Li$_{4}$NbO$_{4}$ (I4/m), +3% isotropic strain within the (001) plane | GGA-PBEsol | density of electronic states g(E) within roughly 0.2 eV on either side of the Fermi level: 0.029 states/eV per atom | energy relative to the unstrained structure: 7.712 meV atom⁻¹ | mean in-plane stress (negative in compression): 4.303 GPa
NbN (Fm$\bar{3}$m) | DFT-LDA | density of electronic states g(E) within roughly 0.2 eV on either side of the Fermi level: 0.455 states/eV per atom | average Fermi velocity: 8.689 10⁵ m/s
Sc$_{2}$YN$_{3}$ (I4/mmm) | AM05 | density of electronic states g(E) within roughly 0.2 eV on either side of the Fermi level: 0.027 states/eV per atom
PbTi$_{2}$HfO$_{6}$ (P4/mmm), keeping the BaTi$_{2}$HfO$_{6}$ lattice | GGA-PBEsol | density of electronic states g(E) within roughly 0.2 eV on either side of the Fermi level: 0.605 states/eV per atom
Na3Pb2 (C2/m), +3% shear strain between [001] and [010] | GGA-PBE (remark: doubtful) | density of electronic states g(E) within roughly 0.2 eV on either side of the Fermi level: 0.294 states/eV per atom
hexagonal close-packed Al | GGA-PBEsol | density of electronic states g(E) within roughly 0.2 eV on either side of the Fermi level: 0.424 states/eV per atom | average Fermi velocity: 14.65 10⁵ m/s | isotropic shear modulus μ (Hill approximation): 22.72 GPa | E$_{VRH}$: 62.23 GPa | stiffness matrix element C11: 121.8 GPa | stiffness matrix element C12: 61.18 GPa; vs expt.: Al (Fm-3m): shear modulus = 26.1 GPa, Young's modulus = 70 GPa (bulk)
Ba$_{2}$C (R$\bar{3}$m), keeping the Ba$_{2}$N lattice | DFT-LDA (remark: doubtful) | density of electronic states g(E) within roughly 0.2 eV on either side of the Fermi level: 0.924 states/eV per atom
Li$_{2}$AuSn (F$\bar{4}$3m) | PBEsol+D3(BJ) | density of electronic states g(E) within roughly 0.2 eV on either side of the Fermi level: 0.239 states/eV per atom | average Fermi velocity: 10.84 10⁵ m/s